Simulation summary

With r2SCANh, we obtain for diaspore (aluminum oxide hydroxide) (Pnma) an incompressibility of 158 GPa. In the lab, it shows a bulk modulus of 145.3 GPa (ultrasonics by Haussühl). Calculations on rock-salt hafnium mononitride with optB88-vdW yield an incompressibility of 278 GPa. Measurements on HfN (Fm-3m) find a bulk modulus of 260 GPa. Calculations on AlTi₂N MAX phase with PET-OMAD, Reuss's bound at 300 K, on a structure that the potential relaxed and DFT didn't yield an incompressibility of 136 GPa. As measured, AlTi2N (P63/mmc) has a bulk modulus of 169 GPa (powder, synchrotron X-ray diffraction in a diamond anvil cell to about 50 GPa). Calculations on B2 RuAl (Pm-3m) with PET-MAD, Reuss's bound at 300 K, on a structure that the potential relaxed and DFT didn't yield an incompressibility of 194 GPa. When it is measured, the bulk modulus is 208 GPa. Calculations on tetragonal Pb₂CsBr₅ (I4/mcm) (geometry optimized at the r²SCAN+rVV10 level) with RPA (remark: Reuss's bound; only a stand-in for this quantity) yield an incompressibility of 17 GPa. Experimentally, it has a bulk modulus of 11.5 GPa (tetragonal layered, high-pressure diffraction). Calculations on B1 chromium mononitride with r2SCAN0 yield an incompressibility of 288 GPa. Experiment gives it a bulk modulus of 257 GPa (powder, 300 K, synchrotron X-ray diffraction in a large-volume press). Calculations on YAG (Y3Al5O12) (Ia-3d) with HSEsol yield an incompressibility of 195 GPa. In the lab, it shows a bulk modulus of 186 GPa (garnet). With r2SCAN+D4, we obtain for rock-salt CsH (Fm-3m) an incompressibility of 10 GPa. When it is measured, the bulk modulus is 8 GPa (powder, high-pressure X-ray diffraction).